K2Mn2OS2 (I4/mmm)
functional: r2SCAN+rVV10
cell volume per atom: 19.5 Å^3/atom

PdLa2H2O2 (Cmce, no. 64)
functional: DFT-r2SCAN
cell volume per atom: 15.0 Å^3/atom

sodium germanate (C2/c, no. 15), spin-paired calculation
functional: DFT-r2SCAN
cell volume per atom: 10.4 Å^3/atom
experiment: Na2GeO3 (Cmc21): volume 13.83 Å³/atom (diffraction)

Cs5AuSn4 (I-4)
functional: DFT-PBE
cell volume per atom: 51.1 Å^3/atom

RbOsO4 (I41/a)
functional: DFT-r2SCAN
cell volume per atom: 18.9 Å^3/atom

GdSbF6 (R3, no. 146)
functional: r2SCAN+rVV10
cell volume per atom: 13.1 Å^3/atom

magnesium sulfate (I-4, no. 82)
functional: DFT-r2SCAN
cell volume per atom: 17.0 Å^3/atom
experiment: MgSO4 (Pnma): volume 11.35 Å³/atom (diffraction)

ScYSb (P4/nmm, no. 129)
functional: DFT-PBE
cell volume per atom: 25.8 Å^3/atom